Calculated properties

- MoS2: monolayer MoS2 with 1 Mo, 1 N and 2 O added, and 2 S removed, structure bb8887: our DFT code (PBEsol) E_rel (start = 0) 0.03 eV
- CuNH₃Cl (I2₁3): r2SCAN+rVV10 average volume per atom 11.8 Å³ per atom [measured: volume 12.41 Å³/atom (146 K, diffraction)]
- X2-Sc2SiO5 (C2/c): DFT-r2SCAN density 3.51 g/cc, energy relative to competing phases 15 meV atom⁻¹, atomization energy per atom 6.92 eV/atom [measured: density 3.49 g/cm³]
- antifluorite potassium sulphide: DFT-r2SCAN G 10 GPa, elastic modulus 25 GPa
- Cr₃Li₅O₇ (P2₁/m): DFT-r2SCAN total magnetic moment per atom 0.00 μB/atom
- KLiWO4 (P63): DFT-r2SCAN total magnetic moment per atom 0.00 μB/atom
- threefold vacancy beside Sr in ZrO2 at Δμ(O) = −4.5 eV: VASP (PBEsol, Makov-Payne) (remark: Fermi level 2 eV below the conduction edge) energy of formation 2.12 eV
- Na₂SiTeO₆ (P1̄): DFT-r2SCAN energy relative to competing phases 50 meV atom⁻¹
- Th₂COF₂ (P2/m), (001) surface: DD-RSH-CAM, with the vacuum from r2SCAN+rVV10 DD-RSH-CAM ionization potential 3.65 eV, E_vac − E_CBM (DD-RSH-CAM) 0.90 eV
- LiRbSe (P4/nmm): r2SCAN+rVV10 average volume per atom 26.0 Å³ per atom
- NiCuP (F-43m): DFT-r2SCAN enthalpy of formation -0.28 eV/atom
- PtGeS (Pca2₁), non-spin-polarized: r2SCAN+rVV10 enthalpy of formation -0.69 eV/atom
- NaAlGe3O8 (P1): DFT-r2SCAN energy relative to competing phases 12 meV atom⁻¹
- BiPd₂Te (P6̄m2): DFT-r2SCAN density 10.28 g/cc, energy relative to competing phases -1 meV atom⁻¹, atomization energy per atom 3.54 eV/atom, D(EF) 0.47 per eV per atom
- potassium fluorosilicate (K₂SiF₆) (P3̄m1): DFT-r2SCAN average volume per atom 13.3 Å³ per atom [measured: K2SiF6 (Fm-3m): volume 14.99 Å³/atom (diffraction)]
- B2 TiRu (Pm-3m), (110) surface: PET-MAD, on structures that it relaxed and DFT didn't (remark: on (110), nearest to Ru and Ti) N₂ dissociation barrier from the adsorbed state, with energies and relaxed structures from a machine-learned interatomic potential 1.34 eV, energy of the N₂ dissociation transition state, optimised and evaluated with a machine-learned interatomic potential -0.18 eV, machine-learned force field (MLFF) energy of side-by-side N₂ dissociation products at MLFF-optimized geometries -1.43 eV
- CsCl-type BePd, (211) surface: DFT-r2SCAN vacuum work function 4.63 eV
- GaN: GaN with 1 C, 1 Mg and 1 H added, and 1 Ga and 2 N removed, structure a1cdfa: our DFT code (PBEsol) E_rel (start = 0) -0.40 eV
- CdNiY (P6̄2m): DFT-r2SCAN average volume per atom 19.8 Å³ per atom
- CuPt6S14 (P-1): DFT-r2SCAN (remark: the magnetic order is undecided) total magnetic moment per atom 0.05 μB/atom
- defect stannite mercury thiogallate: HSE06+D3 total magnetic moment per atom 0.00 μB/atom
- Ge: germanium with 4 O and 1 Sn added, and 1 Ge removed, structure 41953c: our DFT code (PBEsol) E_rel (start = 0) -0.10 eV
- YSbF₈ (P1̄): r2SCAN+rVV10 enthalpy of formation -3.16 eV/atom
- tetragonal LaOCl (P4/nmm), ion: Cu, by: interstitial, directions: 1: r2SCAN (on a learned potential's structures, which DFT didn't relax again where its forces were small, with any size correction from that potential's own relaxations) activation energy for interstitial copper hopping 0.94 eV